Calculated properties

compound  functional  band strength A of the most intense infrared absorption with the HSE06 hybrid functional [km/mol per formula unit]  volume-normalised total infrared band strength at the HSE06 level [km/mol per Å³]  HSE06-calculated ratio of the strongest infrared line's strength to the summed strength of all lines [%]  ω_max(Γ) in HSE06 without LO-TO splitting [1/cm]  lab value
cubic double perovskite Ba2ZnWO6  hybrid DFT (HSE06)  3769  79.42  35  837  highest zone-centre phonon 822 cm⁻¹ (powder, Raman)